{"formula": "SrPt2Al2", "sg": "I4/mmm", "xc": "r²SCAN", "crystal density [g/cm³]": 8.71, "energy above the convex hull of competing phases [meV atom⁻¹]": 130, "atomisation energy per atom [eV per atom]": 5.01, "electronic density of states at the Fermi level N(EF) [per eV per atom]": 0.53}
{"formula": "Na3SbSeS3", "sg": "R3m", "xc": "PBEsol", "cell volume per atom [Å³/atom]": 23.3}
{"formula": "B2O3-II", "experimental value": "B2O3 (amorphous): optical gap = 7.2 eV (UV absorption edge)", "xc": "r²SCAN", "calculated E_gap [eV]": 9.36}
{"formula": "YHSe", "sg": "P-6m2", "xc": "HSE06", "total magnetic moment per atom [μ_B/atom]": 0.00}
{"formula": "Yb3AlN", "sg": "Pm-3m", "xc": "r²SCAN", "cell volume per atom [Å³/atom]": 21.5}
{"formula": "TlIrCl6", "sg": "R-3m", "xc": "r2SCAN with spin-orbit coupling", "E_inv (r2SCAN, negative for inverted bands) [eV]": 0.53}
{"formula": "SrIn2As2", "sg": "P6_3/mmc", "xc": "HSE06", "calculated E_gap [eV]": 0.18}
{"formula": "Y2InGe2", "sg": "P4/mbm", "xc": "r²SCAN", "width of the hyperbolic energy window [eV]": 0.00, "C*": 6, "L* value": 77, "red–green coordinate a*": 6, "minimum plasma frequency over polarization directions [eV]": 3.44, "plasmonic quality factor −ε1/ε2 at 250 nm": 0.57}
{"formula": "Y2PdAg", "sg": "Fm-3m", "case": "wavelength: 633, thickness: 10", "xc": "PBEsol, for the best-conducting or the mean polarisation", "remark": "above a zero of ε1 at 2.57 eV that is too damped to count", "first plasmon energy Ep (best-conducting or mean polarisation) [eV]": 10.69}
{"formula": "C5H4O3N4", "sg": "P1", "xc": "the Bethe-Salpeter equation (on r2SCAN's bands)", "lowest singlet exciton binding energy from the Bethe–Salpeter equation [eV]": 1.379, "splitting between the lowest singlet and the lowest bright exciton [meV]": 0.000, "first bright exciton's total oscillator strength [per nm³]": 1.94, "f_osc (first bright exciton, optimal polarization) [per nm³]": 5.8, "lowest-exciton singlet-triplet energy gap ΔEST [meV]": 1318.3}
{"formula": "MgNiZnAl", "sg": "F-43m", "xc": "r²SCAN", "cell volume per atom [Å³/atom]": 13.9}
{"formula": "TiNbB2F2", "sg": "P3m1", "xc": "r2SCAN+rVV10", "crystal density [g/cm³]": 5.25, "energy above the convex hull of competing phases [meV atom⁻¹]": 251, "atomisation energy per atom [eV per atom]": 6.24, "electronic density of states at the Fermi level N(EF) [per eV per atom]": 0.26}
{"formula": "GaSn8Ge", "sg": "I-4", "xc": "r²SCAN", "heat of formation [eV per atom]": 0.03}
{"formula": "TaBeSi", "sg": "P-6m2", "xc": "a learned potential, on a structure that the potential relaxed and DFT didn't", "volume after relaxation with a machine-learning interatomic potential instead of DFT [Å³/atom]": 12.67, "MLIP formation energy (MLIP-relaxed structure, no DFT relaxation) [eV per atom]": -0.289, "MLIP energy above competing phases (MLIP-relaxed structure, no DFT relaxation) [meV atom⁻¹]": 152}
{"formula": "LaSbO4", "sg": "Cmc21", "xc": "HSE06", "calculated Eg (direct) [eV]": 4.37, "crystal density [g/cm³]": 6.62, "energy above the convex hull of competing phases [meV atom⁻¹]": 29}
{"formula": "CsScPt4P2", "sg": "P4/mmm", "xc": "r2SCAN+rVV10", "crystal density [g/cm³]": 9.89, "atomisation energy per atom [eV per atom]": 5.37, "electronic density of states at the Fermi level N(EF) [per eV per atom]": 0.404}
{"formula": "SnNbS2", "sg": "P63/mmc", "xc": "rev-vdW-DF2", "heat of formation [eV per atom]": -0.98}
{"formula": "Lu2NiIr", "sg": "Fm-3m", "case": "wavelength: 633, thickness: 10", "xc": "PBEsol", "colour coordinate b*": 3, "C*": 8, "flat-surface absorptance averaged over the solar spectrum [%]": 42, "visible light transmittance of a film 10 nm thick [%]": 43, "width of the hyperbolic energy window [eV]": 0.00, "difference in %R between polarizations (λ = 633 nm) [points]": 0}
{"formula": "WO2", "sg": "I41/amd", "experimental value": "WO2 (P21/c): volume = 11.09 Å³/atom (diffraction)", "xc": "r²SCAN", "cell volume per atom [Å³/atom]": 10.7}
{"formula": "fresnoite (Ba2TiSi2O8)", "experimental value": "refractive index = 1.775 (fresnoite), size of the birefringence = 0.01 (fresnoite, single crystal, at 589 nm, synthetic)", "xc": "r2SCAN, of the electrons alone, at long wavelengths", "index of refraction": 1.778, "birefringence Δn": 0.030}
{"formula": "rutile TiO2", "experimental value": "formation enthalpy = -945 kJ/mol, or -3.26 eV/atom (rutile, 298 K)", "xc": "vdW-DF3-opt2", "heat of formation [eV per atom]": -3.25}
{"formula": "LiSrP", "sg": "P-6m2", "xc": "r2SCAN+rVV10", "cell volume per atom [Å³/atom]": 22.3}
{"formula": "Mg2NbN3", "sg": "P-1", "xc": "r²SCAN", "calculated E_gap [eV]": 1.43}
{"formula": "CaNbPt", "sg": "F-43m", "xc": "r²SCAN", "total magnetic moment per atom [μ_B/atom]": 0.00}
{"formula": "Tl2Ba3I8", "sg": "P1", "xc": "DD-r2SCANH with spin-orbit coupling", "smallest vertical gap relative to the band gap Eg, both from DD-r2SCANH [eV]": 0.07}
{"formula": "HfTiMo", "sg": "P3m1", "xc": "r²SCAN", "heat of formation [eV per atom]": -0.01}
{"formula": "SmSCl", "sg": "Pmmn", "xc": "r2SCAN+rVV10", "εs": 15.2}
{"formula": "BiB2O4F", "sg": "P3_2", "experimental value": "volume = 10.52 Å³/atom (diffraction)", "xc": "HSE06", "cell volume per atom [Å³/atom]": 10.6}
{"formula": "Zr2BN", "sg": "Cmcm", "xc": "r2SCAN+rVV10, Reuss's bound at 300 K", "bulk modulus (Reuss bound) at 300 K calculated with r²SCAN [GPa]": 207}
{"formula": "RbReO4", "sg": "I41/amd", "xc": "r²SCAN", "cell volume per atom [Å³/atom]": 19.6}
{"formula": "SrGa2Cl8", "sg": "I-4", "xc": "r2SCAN+rVV10", "crystal density [g/cm³]": 2.91, "energy above the convex hull of competing phases [meV atom⁻¹]": 17, "atomisation energy per atom [eV per atom]": 3.50}
{"formula": "LiB3N3Br", "sg": "P-6", "xc": "rev-vdW-DF2", "heat of formation [eV per atom]": -1.36}